DFT results

1. YLuTaNbO8 [P2]: HSE06@PBE calculated band gap Eg 5.61 eV
2. wurtzite GaP, (101̄0) face, thickness t = 13.3 Å: HSE06@PBE CBM depth below vacuum 3.61 eV; vs observed: GaP (F-43m): electron affinity 4 eV (300 K)
3. SrCuP [P6₃/mmc], neutral antisite Cu on the P sublattice (Cu_P), 24 atoms per supercell, pure elements as reference: MACE-MPA-0 (machine-learned potential) E_form 2.84 eV
4. Zn2AsI [P3m1]: PBE (remark: doubtful: it includes the strain energy of another functional's geometry) heat of formation -0.31 eV atom⁻¹
5. B₂CSe [R3m], isolated sheet, 4-layer slab: r²SCAN+rVV10 (remark: doubtful) E_vac − E_VBM 3.54 eV
6. MoReS₂Te₂ [Imm2], (110) face, thickness t = 5.1 Å: rev-vdW-DF2 calculated band gap Eg 0.00 eV
7. VN [P63/mmc], neutral V vacancy (site 2 of 2), 32-atom cell: PBE average outward breathing displacement of the defect's nearest neighbours 0.036 Å, maximum host-atom displacement Δr_max 0.093 Å
8. Bi₃SbTe₆ [Cm], isolated sheet, 1 ML: r²SCAN+rVV10 CBM depth below vacuum 4.26 eV
9. ScRuP [P-62m], neutral Sc-on-Ru antisite, 27-atom cell, from the pure elements: PBE (remark: doubtful: it includes the strain energy of another functional's geometry) E_form 0.86 eV
10. NbP [P6̄m2], (112̄0) face, thickness t = 11.6 Å: PBEsol work function φ 3.95 eV
11. beta-Si₃N₄, (0001) face, thickness t = 7.3 Å: LDA calculated band gap Eg 1.89 eV; vs observed: bulk Si3N4 (amorphous): band gap 5.0 eV (stoichiometric)
12. NaLuS₂ [R3̄m]: SevenNet-0 (machine-learned potential) V/N 22.0 Å^3/atom; vs observed: volume 21.69 Å³/atom (300 K, diffraction)
13. Ge3Si [P63mc], neutral Si vacancy, 32-atom cell: PBEsol calculated energy separation between the highest filled and lowest empty states 0.000 eV
14. TaAl [P4/mmm], neutral Ta self-interstitial (Taᵢ), 32 atoms/cell: LDA mean density of states in a window of roughly ±0.4 eV centred on EF 0.529 states/eV per atom
15. ordered In₀.₅Ga₀.₅S [Pmn2₁], (100) face, thickness t = 7.5 Å: HSE06@PBE calculated band gap Eg 2.14 eV
16. Ga₃PAs₂ [Imm2], (010) face, thickness t = 17.8 Å: PBEsol E_surf 0.70 J/m2
17. Ag₅Pb₂O₆ [P3̄1m], substitutional Na impurity at the Ag site (Na_Ag) (3-fold site), 1/10 substitution: PET-OMAD-S (machine-learned potential) energy of substitution -2.27 eV
18. Be₂Si₂As₃P [Pm], neutral missing Si atom (v_Si) (next to 3 As and 1 P), 32 atoms/cell: PBEsol average outward breathing displacement of the defect's nearest neighbours -0.181 Å, maximum host-atom displacement Δr_max 0.303 Å
19. ordered Ge₁.₅Sn₁.₅N₄ [R3̄m], substitutional Al impurity at the Sn site (Al_Sn), 1/6 substitution: LDA (remark: doubtful: it includes the strain energy of another functional's geometry) energy of substitution -2.12 eV
20. beta-MoNi₄, (001) face, thickness t = 7.0 Å: PBE (remark: doubtful: it includes the strain energy of another functional's geometry) E_surf 2.51 J/m2
21. Ru2CSi [P21], (100) surface, 4.4 Å film: PBE (remark: doubtful: it includes the strain energy of another functional's geometry) E_surf 1.76 J/m2
22. LaIrGe₃ [I4mm], (100) face, thickness t = 11.2 Å: PBE+rVV10L (remark: doubtful: it includes the strain energy of another functional's geometry) E_surf 1.16 J/m2
23. tetragonal InTe [I4/mcm]: PBE V/N 33.7 Å^3/atom; vs observed: InTe (Fm-3m): volume 29.22 Å³/atom (diffraction)
24. TaTe₄ [P4/mcc], (110) face, thickness t = 9.4 Å: PBE work function φ 4.06 eV